Computed values

Ca2Al2Sn2O9 (space group Pbcn) | DFT (r2SCAN) (remark: without LO-TO splitting) | top optical phonon 894 cm⁻¹
Sb3O4F (space group P2_1/c) | DFT (r2SCAN) (remark: without LO-TO splitting) | top optical phonon 745 cm⁻¹
potassium tetrachlorocobaltate(II) (space group P2_1/c) | r2SCAN+U+rVV10 (remark: without LO-TO splitting) | top optical phonon 324 cm⁻¹
Cd2BeO3 (space group Cmc21) | DFT (r2SCAN) (remark: without LO-TO splitting) | top optical phonon 757 cm⁻¹
Hg2As3Br (space group C2/c) | r2SCAN+rVV10 (remark: without LO-TO splitting) | top optical phonon 263 cm⁻¹
SrGeN2 (space group C2/c) | DFT (r2SCAN) (remark: without LO-TO splitting) | top optical phonon 779 cm⁻¹
Cs2PoI6 (space group Fm-3m) | r2SCAN+rVV10 (remark: without LO-TO splitting) | top optical phonon 142 cm⁻¹
tungsten(IV) selenide (space group P6_3mc) | r2SCAN+rVV10 (remark: without LO-TO splitting) | top optical phonon 311 cm⁻¹ [measured: WSe2 (P63/mmc): highest zone-centre phonon = 310 cm⁻¹ (resonant Raman scattering)]